| Crystal | Symmetry | Case | Method | Remark | Calculated bandgap energy [eV] | lab value |
|---|---|---|---|---|---|---|
| Ni2Co4Al3 | P-3m1 | on the lattice of Ti2Co4Al3 | HSE | - | 0.00 | - |
| trigonal C3NbTaW | P3m1 | - | HSE | - | 0.00 | - |
| PdF2-type F2Ni | Pa-3 | moments aligned ↑↑↓↓ | WC | - | 1.17 | F2Ni (P42/mnm): band gap = 9.0 eV |
| rhombohedral BaO6SrZr2 | R3m | at 10 GPa | HSE | doubtful: the cell's symmetry or starting geometry may have kept it from a lower structure | 4.95 | - |
| hexagonal NTi | P-6m2 | cell parameters taken from MoN | HSE | - | 0.00 | unstrained NTi (rock-salt (B1), Fm-3m): band gap = 0 eV (a metal, no gap) |
| tetragonal Mo8W | I4/mmm | - | vdW-DF3-opt1 | - | 0.00 | - |
| monoclinic Ge2MoTe4 | C2/m | - | GGA-PBEsol | - | 0.00 | - |
| monoclinic BaHfO8Sb2 | C2/m | +1.5% biaxial strain parallel to (001) | HSE | - | 4.25 | - |
| NaCd4Bi3 | P4/mmm | - | HSE | - | 0.00 | - |
| cubic FeNbO6Pb2 | Fm-3m | uniaxial strain ∥ [110]: +0.8% | r²SCAN | not the ground state | 1.03 | unstrained PbFe0.5Nb0.5O3 (perovskite, Cm): band gap = 2.67 eV (ceramic) |
| orthorhombic InSr | Cmcm | - | HSE12s | - | 0.00 | - |
| COSe | R3m | at 4 GPa | HSE06+D3 | - | 4.45 | - |
| MgZr3N4 | Pm-3m | - | HISS+SOC | - | 0.00 | - |
| rhombohedral AlTe6Y3 | R-3 | at 1 GPa | LC-ωPBE | - | 5.09 | - |
| Sr2SnH8 | C2/m | +2% biaxial strain in the (001) plane | DD-r²SCANH | - | 3.96 | - |
| tetragonal AlPt4Ti5 | P4/mmm | - | HSE | - | 0.00 | - |
| NaCu2LaSb2 | P-3m1 | - | HSE | - | 0.00 | - |
| trigonal Hg5PbS4Se2 | P3m1 | - | GGA-PBEsol | - | 0.00 | - |
| tetragonal AsBOTa | P4/nmm | cell parameters taken from VBAsO | HSE | - | 0.00 | - |
| trigonal AgAl6Co2Cu | P3m1 | at 3 GPa | DFT-LDA | - | 0.00 | - |
| rhombohedral BaFSi | R-3m | - | HSE03 | - | 0.28 | - |
| tetragonal AgCuGa4Ni6 | I4/mmm | (100) plane strained biaxially by +3%, remaining dimensions unchanged | HSE | - | 0.00 | - |
| Pt2CoPdNi4Si4 | Amm2 | - | GGA-PBEsol | - | 0.00 | - |
| trigonal MgS3TeZn3 | P3m1 | +2.25% shear deformation between [0001] and [1-100] | HSE | - | 1.32 | - |